| Crystal | Symmetry | Case | Theory | Remark | Result | experiment |
|---|---|---|---|---|---|---|
| AgAu5In2 | C2 | - | PBEsol | - | average volume per atom 17.8 Å³/atom | - |
| (110)-oriented Ba2MgBi2 surface | Cmc2_1 | 4.8 Å film | MACE-MPA-0+D3(BJ) (machine-learned potential) | - | surface formation energy 0.62 J/m² | - |
| Nb3Mn8In | P3m1 | Ta substituting for Nb (Ta_Nb) (next to 1 In, 12 Mn and 3 Nb), 1 in 9 | PBEsol | - | ΔE_sub -0.15 eV | - |
| Ba4RhP | P-1 | - | PBEsol | - | average DOS within approximately ±0.4 eV of the Fermi level 0.692 states/eV per atom | - |
| Ti3Nb2Al2C3 | R3m | neutral vacancy on the C sublattice (V_C) (site 2 of 3), 40-atom cell | r2SCAN | - | mean outward NN displacement Δr around the defect 0.048 Å; maximum change in position of a host atom 0.073 Å | - |
| UGeO4 | I4_1/a | - | r2SCAN | - | net magnetization 0.33 μB per atom | - |
| (100)-oriented CuNiO2 surface | C2/m | 7.2 Å film | r²SCAN+rVV10 | doubtful | largest on-site spin moment 1.555 Bohr magnetons | - |
| (101)-oriented MoCr8 surface | I4/mmm | 8.1 Å film | PBEsol | - | electron work function 4.18 eV | - |
| HfTa3C2 | P6_3/mmc | neutral vacancy on the Ta sublattice (V_Ta) (6-fold site), 48-atom cell | r²SCAN+SOC | - | average DOS within approximately ±0.4 eV of the Fermi level 0.584 states/eV per atom | - |
| BaRhCu2 | R3m | - | vdW-DF3-opt2 | - | average DOS within approximately ±0.4 eV of the Fermi level 0.580 states/eV per atom | - |
| full-Heusler HfNi2Sn | Fm-3m | - | r2SCAN | - | unit cell dimension a 6.227 Å; density 11.40 g cm⁻³; mean distance to the closest neighbouring atom 2.696 Å; minimum nearest-neighbour distance 2.696 Å | a = 6.24 Å (diffraction), density 11.35 g/cm³ (AlCu2Mn type, powder, X-ray density) |
| CPb3 | Pmmn | - | r2SCAN | - | calculated bandgap 0.00 eV | - |